DFT results

Ge1 Sc1 Si1 V1 in Pmc21, -0.8% equibiaxial strain in (100) | PBEsol | first-shell Sc bond distance (max.) 2.830 Å | perpendicular strain ε⊥ along the (100) normal 0.716 %
O3 Ru1 Sr1 in Imma, external pressure of 5 GPa | PBEsol | total magnetic moment per atom 0.3 Bohr magnetons per atom [experimental value: O3 Ru1 Sr1 (orthorhombic) at ambient pressure: saturation moment per atom = 0.28 μB (low temperature)]
Ba2Hf2N3F3 in P-4m2 | PET-MAD-S 1.6+D3(BJ) (machine-learned potential) | formation energy per atom -2.7 eV/atom
As3 Ga2 N1 Sc2 in I4/mmm | MACE-MPA-0 (machine-learned potential) | elastic tensor component C44 33.00 GPa
Mg2CeCu9 in P63/mmc | LDA | lattice constant a 4.910 Å | lattice constant c 15.77 Å | theoretical density 7.674 g/cm3 | average nearest-neighbour interatomic distance 2.517 Å [experimental value: a = 5.05, c = 16.29 Å (hexagonal, ordered CeNi3-derived, 300 K, powder x-ray diffraction)]
Al1 In1 N3 Sc1 in C2/m, -2.4% equibiaxial strain in (100) | LDA | calculated electronic band gap 2.1 eV
ordered SrHf0.5Zr0.5O3 in Pmna | PBEsol (remark: doubtful: it includes the strain energy of another functional's geometry) | ΔE relative to the C2/m configuration -0.182 meV/atom
ordered Hg0.5Zn0.5Se in P3m1 | PBE+D3(BJ) (remark: without LO-TO splitting) | highest Γ-point phonon frequency 208 cm-1
ordered NiGe0.5Si0.5 in P21/m | r2SCAN (remark: doubtful: it includes the strain energy of another functional's geometry) | formation energy per atom -0.4 eV/atom
ordered WTiS0.5Se3.5 in Pm | LDA | atomic volume 20 A^3/atom
Al1 As3 In2 in I-4m2 | PBE | Hill-averaged shear modulus GH 29.18 GPa | E_VRH 74.17 GPa | elastic tensor component C11 99.14 GPa | elastic tensor component C12 22.70 GPa | elastic tensor component C13 40.58 GPa | elastic tensor component C33 79.32 GPa
B2 Te5 in I4/m | LDA | direction-averaged hole mass mh (harmonic mean) 0.294 m₀
ordered Hf0.5Zr0.5N in P4/mmm | PBE | elastic tensor component C13 110.6 GPa | elastic tensor component C33 562.6 GPa | elastic tensor component C44 118.8 GPa | Poisson's ratio νH in the Hill approximation 0.255 | longitudinal wave speed cL in a polycrystal 6.686 km s⁻¹ | transverse sound velocity vt of the polycrystalline aggregate 3.837 km s⁻¹
CoPtCu in P3m1, on the lattice of CoAgCu | r2SCAN | total magnetic moment per atom 0.0 Bohr magnetons per atom
polar orthorhombic ZrO2, uniaxially strained by -2.4% along [100] | HSE06@PBE | calculated lowest direct bandgap 6.022 eV [experimental value: unstrained ZrO2 (monoclinic, P21/c): smallest direct gap = 5.3 eV (electron energy loss spectroscopy)]
Rb2FeSi2O6 in C2221 | r2SCAN | calculated gap between occupied and unoccupied bands at the sampled k-points (may overestimate the band gap, reported as 0 below 0.1 eV) 1.02 eV